Calculated properties

HfWN2 [P3], neutral W antisite on the Hf site (6-fold site), supercell of 36 atoms / DFT-PBE / average outward breathing displacement of the defect's nearest neighbours -0.064 angstrom / maximum displacement of a host atom from its unrelaxed position 0.067 angstrom
TaCrC2 [P-6m2] / PW91 / calculated electronic band gap 0.00 eV
Ga2AsSb [R3m], Si dopant on a Ga site (next to 3 As and 1 Sb), 6.25% Si substitution / DFT-PBEsol / a 4.183 angstrom / cell parameter along the c axis 40.65 angstrom / ⟨d⟩ from the doped site to its 4 NNs 2.519 angstrom / relative change in volume per atom 0.258 %
Mg3SSeTe (11-20) surface [P3m1], d_slab = 6.4 Å / DFT-r2SCAN / ionization potential 5.85 eV
W3S4Se2 [Cm] / PBE+D3(BJ) / a 16.60 angstrom / b 3.197 angstrom / cell parameter along the c axis 6.420 angstrom / ρ_calc 8.520 g cm⁻³ / average distance from each atom to its closest neighbor 2.434 angstrom / cell angle beta (conventional cell) 106.6 deg
FeSi-type AuBe (001) surface, d_slab = 4.7 Å / DFT-PBEsol / N(E) within ~0.2 eV of EF 0.378 states/eV per atom
PdInSn [P3m1], (11-20) surface, 5.1 Å film / DFT-r2SCAN (remark: doubtful: it includes the strain energy of another functional's geometry) / surface energy γ 0.73 J/m²
monoclinic KO3Cl [P21/m], (010) surface, 5.6 Å film / DFT-PBEsol / surface energy γ 0.17 J/m²
NbSb2 [C2/m], (010) surface, 7.2 Å film / RPBE (remark: doubtful: it includes the strain energy of another functional's geometry) / surface energy γ 1.06 J/m²
CsRbGa2S4 [C2], (100) surface, 10.6 Å film / DFT-PBE / calculated electronic band gap 2.47 eV
In3AlN4 [Cm], Si substituting for N (site 3 of 4), 1 in 16 / optB88-vdW (remark: doubtful: it includes the strain energy of another functional's geometry) / substitution energy 4.16 eV
HgMgZn2S2Se2 [P1] / PET-OMat-S+D3(BJ) (machine-learned potential) / shear modulus (VRH average) 20.54 GPa / Hill Young's modulus EH 55.28 GPa / highest Γ-point phonon frequency of the simulation cell 374.4 cm^-1 / ΔH_mix relative to HgZn3S2Se2 (Cm) and HgMg3S2Se2 (Cm) 11.53 meV per atom / isotropic Poisson ratio (VRH) 0.346 / longitudinal sound velocity vl (polycrystalline) 4.110 km s⁻¹
D019 Ni3Sn (0001) surface, d_slab = 4.2 Å / DFT-PBE / workfunction 4.46 eV
HfIn (010) surface [Pnma], d_slab = 8.2 Å / DFT-PBEsol / surface energy γ 1.55 J/m²
CdHgS2 (11-20) surface [P3m1], d_slab = 4.2 Å / DFT (LDA) / calculated lowest direct band-gap energy E_dir 2.093 eV
GaAlO3 [Cm], N dopant on an O site (next to 1 Al and 2 Ga), sublattice concentration 1/18 / PBE+D3(BJ) / calculated largest spacing between adjacent energy levels near the Fermi level 1.524 eV / calculated highest occupied to lowest unoccupied eigenvalue gap 1.524 eV [expt.: GaAlO3 (alloy, R-3c): band gap = 6.45 eV (film, XPS energy-loss onset)]
P2-NaCoO2 (11-20) surface [P6_3/mmc], d_slab = 5.9 Å / DFT-PBE / average distance from each atom to its closest neighbor 1.957 angstrom / vertical distance between the film's topmost and bottommost nuclei 5.200 angstrom / minimum distance between any two atoms 1.831 angstrom
BAs [Fmm2], freestanding sheet, 3-layer-thick film / DFT-PBE / calculated lowest direct band-gap energy E_dir 0.556 eV [expt.: bulk BAs (zinc blende, F-43m): smallest direct gap = 4.12 eV (300 K, spectroscopic ellipsometry)]
dhcp Co (0001) surface, d_slab = 9.9 Å / DFT-PBEsol / workfunction 5.08 eV [expt.: Co (hcp, P63/mmc): work function = 5.1 eV ((0001) face, 300 K, photoemission)]
rhombohedral ZnIn2S4 [R3m], neutral Zn monovacancy, supercell of 28 atoms / DFT (LDA) (remark: doubtful) / total spin moment ms of the cell 0.199 μ_B / largest atomic spin magnetic moment 0.036 μ_B
YScGa2O6 [R3] / revPBE / ΔH_mix relative to YGaO3 (R32) and ScGaO3 (R32) -8.556 meV per atom
RuCoNi2Si8 [P4/mmm], neutral interstitial Co, supercell of 24 atoms / DFT-PBE / N(E) within ~0.4 eV of EF 0.305 states/eV per atom
GeSi7 [R3m], Co dopant on a Si site (site 7 of 7), sublattice concentration 1/28 / DFT-PBEsol / a 3.856 angstrom / cell parameter along the c axis 37.38 angstrom / ⟨d⟩ from the doped site to its 4 NNs 2.212 angstrom / relative change in volume per atom -1.330 %
ZrMoN2 [P-6] / DFT-r2SCAN (remark: doubtful) / N(E) within ~0.4 eV of EF 0.188 states/eV per atom
SiO2 (010) surface [Pna2_1], d_slab = 14.1 Å / HSE06@PBE / calculated lowest direct band-gap energy E_dir 5.710 eV [expt.: bulk SiO2 (P42/mnm): optical gap = 8.75 eV (single crystal, 290 K, optical absorption threshold)]
zincblende AlP (110) surface, d_slab = 5.8 Å / PBE+D3 (remark: doubtful: it includes the strain energy of another functional's geometry) / surface energy γ 1.21 J/m²
YInSiGeO7 [P1] / DFT-PBE / ΔH_mix relative to YInSi2O7 (C2) and YInGe2O7 (C2) 6.279 meV per atom
TiSnS3Se [P3m1], neutral Se-on-Ti antisite, 24-atom cell / PBE+D3(BJ) / average outward breathing displacement of the defect's nearest neighbours 0.043 angstrom / maximum displacement of a host atom from its unrelaxed position 0.175 angstrom
Ge2Si3 [Imm2], Sb substituting for Ge (site 2 of 4), 1 in 12 / DFT (LDA) / calculated largest spacing between adjacent energy levels near the Fermi level 0.352 eV / calculated highest occupied to lowest unoccupied eigenvalue gap 0.000 eV
RhNiAl2 [P4/mmm], neutral Ni antisite on the Rh site, supercell of 32 atoms / DFT-PBEsol / N(E) within ~0.4 eV of EF 0.435 states/eV per atom
TaSiC2 (11-20) surface [R3m], d_slab = 4.8 Å / DFT-PBEsol / N(E) within ~0.2 eV of EF 0.283 states/eV per atom
NbP2 [C2/m], neutral B interstitial, 36-atom cell, P-rich / TPSS (remark: doubtful: it includes the strain energy of another functional's geometry) / E_form 1.86 eV